| Crystal | Space group | Case | Method | Remark | Atomic volume [Å3/atom] | observed |
|---|---|---|---|---|---|---|
| Fe2Ge2Zr | I4/mmm | - | PET-OMat-S (machine-learned potential) | - | 15 | - |
| W (tungsten) | I4/mmm | - | CHGNet 0.3.0 (machine-learned potential) | doubtful: it relaxed to a cell whose proportions differ from the given one's by over 8% | 16 | W (Im-3m): volume 15.85 Å³/atom (298 K, diffraction) |
| PbZrO3 (PZO) | Amm2 | +1.5% uniaxial strain along [001] | r2SCAN+SOC | - | 15 | unstrained PbZrO3 (Amm2): volume 14.36 Å³/atom (diffraction) |
| AlCW2 | P63/mmc | - | PBEsol | - | 13 | - |
| FePtRhV | Pmmm | - | PBEsol | doubtful | 13 | - |
| C10H4Cl5NO2S | P-1 | -2% uniaxial strain along [001] | r2SCAN+D3(BJ) | - | 15 | unstrained C10H4Cl5NO2S (P-1): volume 15.86 Å³/atom (294 K, diffraction) |
| Al2InN5Sc2 | R3m | at 1.5 GPa | r2SCAN | - | 10 | - |
| Al3AsN2 | Cmc21 | +1.5% biaxial strain in the (001) plane | r2SCAN | - | 14 | - |
| As2BiTe3 | P-3m1 | - | r2SCAN+D3(BJ) | - | 29 | - |
| InMg2O6Sb | R3 | +1% uniaxial strain along [0001] | PET-OMAD-S (machine-learned potential) | - | 11 | - |
| MgHg2Hf3Ti3Ag3 | Cmm2 | +1% uniaxial strain along [010] | r2SCAN | - | 19 | - |
| CuHg2InS4 | Pmn21 | - | PBEsol | - | 23 | - |
| Ba2CuP2 | Cmc21 | - | PET-OMAD-S (machine-learned potential) | - | 28 | - |
| MnPd2Sc4Zn | R-3m | - | PBEsol | - | 17 | - |
| TaV2Si6 | C222 | at 7.5 GPa | SG4 | - | 13 | - |
| Au3Ge | I4/mcm | at 9 GPa | PBEsol | - | 16 | - |
| Ba2TlPCl2 | P-6m2 | +3% biaxial strain in the (0001) plane | r2SCAN | - | 36 | - |
| HfO6Pb2Sn | Fm-3m | - | r2SCAN | - | 14 | - |
| Au3BiTe4 | C2/m | - | PBEsol | - | 26 | - |
| Mg6S5Se | C2/m | - | PBEsol | - | 18 | - |
| Li2S6SiTl2 | Cc | - | r2SCAN+SOC | - | 23 | - |
| CrMn3V4 | P4/mmm | - | PBEsol | - | 12 | - |
| Ba3Ge3Pb2SnSr3 | C2 | - | GAM | - | 38 | - |
| CoFeNi2Pd4 | P4mm | - | r2SCAN | - | 13 | - |